Calculated properties

We ran MACE-MPA-0 (machine-learned potential) on MoAg in Cmmm (-1.2% uniaxial strain along [100]) and found that its strain energy per atom is 0.192 meV per atom and its uniaxial stress σ (positive in tension) is -0.298 GPa. We ran PBEsol+D3 on the mercury aluminum gallium selenide HgAlGaSe4 in I-4 (remark: doubtful: it includes the strain energy of another functional's geometry) and found that its formation enthalpy is -0.58 eV per atom. When gold in Im-3m is calculated with MACE-MPA-0 (machine-learned potential), the average volume per atom is 18.2 Å³ per atom. Experimentally, Au (Fm-3m) has a volume of 16.96 Å³/atom (diffraction). We ran PBE on Ni4AgAuSn2 intermetallic in P4/mmm ((001) biaxial strain, ε = +0.75%) and found that its strain along the (001) plane normal is -1.349 %.